Simulation summary

## Mn2Fe9Pt (space group P2/m, #10), Cu_{Mn} defect, 1 in 6
DFT (PBEsol) results
length of lattice vector a: 6.366 Å
b: 2.806 Å
c: 8.046 Å
avg. dopant–NN distance (14 neighbors): 2.616 Å
lattice volume change on a per-atom basis: 0.491 %

## Cu2ZnSiSe2Te2 (space group C2, #5), In_{Zn} defect, 25% In
DFT (r2SCAN) results
remark: doubtful
theoretical width of the largest electronic gap close to E_F: 0.278 eV

## W2TiMoTe8 (space group Pmm2, #25), neutral Ti_{Te} defect (next to 1 Mo and 2 W), 24-atom cell, from the pure elements
r²SCAN+rVV10 results
defect formation energy: 2.23 eV

## BaSrCa4P4 (space group C2/m, #12)
DFT-LDA results
alloy formation enthalpy from the P-3m1 parent compounds BaCa2P2 and SrCa2P2: 6.381 meV atom⁻¹

## CuAl2-type FeSn2, Ir_{Fe} defect, 1 in 8
r²SCAN+rVV10 results
remark: not the ground state
density of states N(E) averaged over approximately E_F ± 0.4 eV: 0.451 states/eV per atom
spin polarization P close to the Fermi level: -16.78 %
M_tot per cell: 15.11 Bohr magnetons
maximum local spin moment: 2.572 Bohr magnetons

## La2GeS5(100) surface (space group Pbam, #55), 7.7 Å film
DFT (r2SCAN) results
theoretical minimum direct band gap: 0.972 eV

## Ag2Te3Mo3O16 (space group C2, #5), neutral Va_{O} defect (site 4 of 8), 24-atom cell, from the pure elements
hybrid DFT (HSE06) results
remark: doubtful: it includes the strain energy of another functional's geometry
defect formation energy: 2.67 eV

## Fr5AuBr4 (space group Fmmm, #69), Se_{Br} defect (site 2 of 2), 1 in 12
r²SCAN0 results
theoretical HOMO-LUMO gap: 1.787 eV
M_tot per cell: 1 Bohr magnetons
maximum local spin moment: 0.887 Bohr magnetons

## Zn7S2Te5 (space group R3m, #160), neutral Va_{S} defect (site 2 of 2), 42-atom cell
hybrid DFT (HSE06) results
theoretical width of the largest electronic gap close to E_F: 1.142 eV
theoretical HOMO-LUMO gap: 1.142 eV

## Hf2AsP (space group R-3m, #166)
SOGGA results
density of states N(E) averaged over approximately E_F ± 0.4 eV: 0.387 states/eV per atom

## Ag4Al2Ga (space group Pm, #6)
DFT (PBEsol) results
density of states N(E) averaged over approximately E_F ± 0.4 eV: 0.286 states/eV per atom
alloy formation enthalpy from the R3m parent compounds Ag4Al3 and Ag4Ga3: 0.756 meV atom⁻¹

## LaBiO4 (space group C2/c), (001) surface, 4.1 Å film
r²SCAN+D3(BJ)-ATM results
ionization potential (IP): 6.08 eV

## Cs2RbAsF6 (space group Fm-3m), (110) surface, 6.6 Å film
HISS+SOC results
remark: doubtful: it includes the strain energy of another functional's geometry
surface formation energy: 0.08 J/m2

## tetragonal Pt3Al (space group P4/mbm, #127)
DFT (PBEsol) results
density of states N(E) averaged over approximately E_F ± 0.4 eV: 0.530 states/eV per atom

## michenerite (PdBiTe), neutral H_{i} defect, 24-atom cell
DFT (r2SCAN) results
density of states N(E) averaged over approximately E_F ± 0.4 eV: 0.399 states/eV per atom

## Ga5PAs4(100) surface (space group Imm2, #44), 6.0 Å film
HSE06@PBE results
theoretical band-gap energy: 0.88 eV
experiment: bulk Ga5PAs4 (alloy, F-43m): band gap 1.62 eV (300 K)